DFT results

crystal, symmetry, case, theory, remark, result, measured
cubic NbAgCu4, F-43m, -, r2SCAN, -, density 9.470 g/cm3; ⟨dNN⟩ 2.555 angstrom; unit-cell parameter a 6.833 angstrom; average distance from the Ag site to its 16 nearest neighbors 2.864 angstrom, -
ReSnTeS2Se, Cm, -, PBEsol, -, density of states within about 0.4 eV of the Fermi energy 0.413 states/eV per atom, -
trigonal SrPbV2O8, P-3, -, PBEsol, doubtful, hole effective mass (harmonic mean over directions) 2.240 m₀, -
Cd2SiTe4, I-42m, -, DD-r²SCANH, -, calculated Eg 2.42 eV, -
tetragonal Fe5Ir4, I4/mmm, +2.4% shear strain between [110] and [001], PBEsol+DMFT, not the ground state, largest local d moment surviving at long times in the paramagnet 1.126 Bohr magnetons; maximum equal-time d-shell moment 2.107 Bohr magnetons; quasi-particle mass in units of the bare band mass 2.083, -
HfGeSeTe3, Cmc21, at 6 GPa, r²SCAN+D3(BJ), -, calculated Eg 0.15 eV, -
CsRb3P2F10, Pmm2, -, PBEsol, -, VRH shear modulus G 7.34 GPa; Young's modulus (Voigt–Reuss–Hill average) 19.34 GPa; Poisson's ratio (Hill) 0.318; polycrystalline longitudinal sound velocity 2.833 km/s; transverse wave speed cT in a polycrystalline solid 1.465 km/s, -
Pd2GeS6, C2/m, -, rev-vdW-DF2, -, calculated smallest direct gap 0.678 eV, -
K2TiWN4, I-4, -, MACE-MPA-0 (machine-learned potential), without LO-TO splitting, maximum zone-center phonon frequency (no LO-TO splitting) 986 cm-1, -
rhombohedral Ba2SbBr, R-3m, on the lattice of Ba2BiBr, HSE06, -, ⟨dNN⟩ 3.483 angstrom; average distance from the Sb site to its 6 nearest neighbors 3.434 angstrom, -
Rh8Li3ZnGe4, I4/mmm, -, HSE06, -, formation energy per atom -0.67 eV/atom, -
cubic Sc5AgS8, F-43m, -, PBEsol, -, formation energy per atom -1.72 eV/atom, -
tetragonal Ta2NbMo3, I4/mmm, -2.25% biaxial strain in the (001) plane, mTASK, -, density of states within about 0.4 eV of the Fermi energy 0.613 states/eV per atom, -
tetragonal Sc5Sb4Se, I4/m, on the lattice of Sc5Sb4Te, r2SCAN, -, bulk modulus B 62 GPa, -
Pr2Fe2O3Se2, I4/mmm, +1.5% biaxial strain in the (001) plane, r2SCAN, -, average volume per atom 17.0 A^3/atom, -
rhombohedral cadmium metastannate (CdSnO3), R32, -, PBEsol+D3(BJ), -, elastic constant C33 194.0 GPa; elastic constant C44 50.57 GPa; Poisson's ratio (Hill) 0.352; polycrystalline longitudinal sound velocity 5.570 km/s; transverse wave speed cT in a polycrystalline solid 2.663 km/s; Debye characteristic temperature from elastic data 380.1 K, "CdSnO3 (perovskite structure, Pnma): longitudinal speed of sound = 6.33 km/s (polycrystal), transverse speed of sound = 3.38 km/s (polycrystal)"
orthorhombic Ni5In, Cmmm, spins ferromagnetic, PBEsol, -, formation energy per atom -0.04 eV/atom, -
tetragonal TaAu6Sb, P4/mmm, on the lattice of TaPd6Sb, HSE06, -, density of states within about 0.2 eV of the Fermi energy 0.495 states/eV per atom; VRH shear modulus G 25.63 GPa; Young's modulus (Voigt–Reuss–Hill average) 74.88 GPa; elastic constant C11 349.8 GPa; elastic constant C12 317.8 GPa; elastic constant C13 307.0 GPa, -
hexagonal Ga2TeSe, P-6m2, -, rev-vdW-DF2, -, average volume per atom 27.7 A^3/atom, -
rhombohedral Zr5B4, R-3m, -, PBEsol, -, density of states within about 0.2 eV of the Fermi energy 0.701 states/eV per atom, -
InAl3N3Sb, Cm, -, HSE06, -, calculated Eg 0.00 eV, -
rhombohedral HfCuF6, R-3, -, r2SCAN, -, density 5.359 g/cm3; ⟨dNN⟩ 1.994 angstrom; unit-cell parameter a 5.232 angstrom; cell parameter along the c axis 13.96 angstrom; average distance from the Cu site to its 6 nearest neighbors 2.004 angstrom, -
MnRe2O8, P-3m1, -, r²SCAN+rVV10, not the ground state, unit-cell parameter a 5.822 angstrom; density 5.311 g/cm3; ⟨dNN⟩ 1.758 angstrom; shortest Mn–X distance (X in the first shell) 2.096 angstrom; maximum distance from Mn to its first-shell neighbors 2.096 angstrom, "a = 5.866 Å (single crystal, 295 K, single-crystal X-ray diffraction); MnRe2O8 (phase not stated): density = 5.12 g/cm³"
stannite Cu2HgGeS4, I-42m, -2% biaxial strain in the (110) plane, HSE06, -, calculated Eg 1.15 eV, "unstrained Cu2HgGeS4 (high-temperature orthorhombic, Pmn21): band gap = 1.6 eV"
BaCaNH, P63mc, +2.4% uniaxial strain along [0001], r2SCAN, doubtful: two programs disagree under PBEsol, hole effective mass (harmonic mean over directions) 1.864 m₀, -
NbVRu4Zn2, P4/mmm, -1% uniaxial strain along [110], r2SCAN, -, unit-cell parameter a 3.061 angstrom; cell parameter along the c axis 11.90 angstrom; density 10.12 g/cm3; ⟨dNN⟩ 2.607 angstrom; shortest Nb–X distance (X in the first shell) 2.650 angstrom; maximum distance from Nb to its first-shell neighbors 2.671 angstrom, -
MnAlSn, P4/nmm, spins parallel, LDA, -, average volume per atom 16.4 A^3/atom, -
tetragonal AgNi2SbTe4, I-42m, -, r2SCAN, -, average volume per atom 28.1 A^3/atom, -
trigonal V2W2S7Te, P3m1, -, rev-vdW-DF2, -, calculated Eg 0.00 eV, -
tetragonal SnGe2SiS8, P-4, -, PBEsol, -, electron effective mass 0.58 m₀, -
trigonal Sn2ZrS3Te3, P3m1, -, LDA, -, density of states within about 0.2 eV of the Fermi energy 0.281 states/eV per atom, -
orthorhombic calcium zirconium trioxide (CaZrO3), Amm2, on the lattice of PbZrO3, PBEsol, -, absorption edge at α = 10 μm⁻¹ 4.545 eV; optical reflectivity at a wavelength of 589 nm 13.64 %; refractive index at 589 nm 2.171; k at 589 nm 0.000; refractive index at 193 nm 2.143; k at 193 nm 1.595, "unstrained CaZrO3 (orthorhombic perovskite, Pnma): refractive index = 2.05 (at 589 nm, least principal value)"